Compound & Space group & System & Functional & Average volume per atom [A^3/atom] & experiment \\
\hline
orthorhombic TiTaSi$_{4}$ & F222 & - & MACE-MPA-0 (machine-learned potential) & 14.4 & - \\
rhombohedral AlIn$_{2}$GaO$_{6}$ & R3 & -4.5% isotropic strain within the (0001) plane & MACE-MPA-0 (machine-learned potential) & 10.6 & - \\
monoclinic CdSnO$_{2}$ & P2$_{1}$/m & - & vdW-DF-cx & 17.1 & - \\
monoclinic SnGeSi$_{2}$O$_{8}$ & C2 & +1.2% isotropic strain within the (100) plane & MACE-MPA-0 (machine-learned potential) & 17.1 & - \\
CsCl-type thallium iodide & Pm$\bar{3}$m & - & r²SCAN & 38.3 & volume 36.99 Å³/atom (diffraction) \\
trigonal NbZr$_{2}$CN$_{2}$ & P3m1 & P = 6 GPa & PET-OMat-S (machine-learned potential) & 11.7 & - \\
rutile SnO2 & P42/mnm & -0.75% uniaxial strain along [100] & rigid-ion Morse (force field) & 11.9 & unstrained SnO2 (P42/mnm): volume 11.92 Å³/atom (diffraction) \\
hexagonal SrHfO$_{3}$ (strontium hafnate) & P6$_{3}$/mmc & - & r²SCAN & 14.5 & - \\
tetragonal Pb$_{2}$AlNbO$_{6}$ & P4/mmm & - & PBE & 12.5 & - \\
cubic Na$_{2}$Cd$_{3}$Te$_{4}$ & P$\bar{4}$3m & P = 1 GPa & rSCAN & 33.5 & - \\
hexagonal MnN (manganese mononitride) & P6$_{3}$mc & - & PBEsol & 9.5 & - \\
SrAl2TiO6 & R32 & - & PBEsol & 10.0 & - \\
KYAg10 & P6/mmm & - & PBEsol & 20.2 & - \\
trigonal selenium & - & +3.6% isotropic strain within the (11$\bar{2}$0) plane & PBE+D3 & 26.6 & unstrained Se (P3121): volume 27.26 Å³/atom (diffraction) \\
In2NAs & P-4m2 & - & PBEsol & 21.1 & - \\
hexagonal Al$_{3}$CuS$_{3}$Te$_{2}$ & P$\bar{6}$2m & - & PBEsol & 27.8 & - \\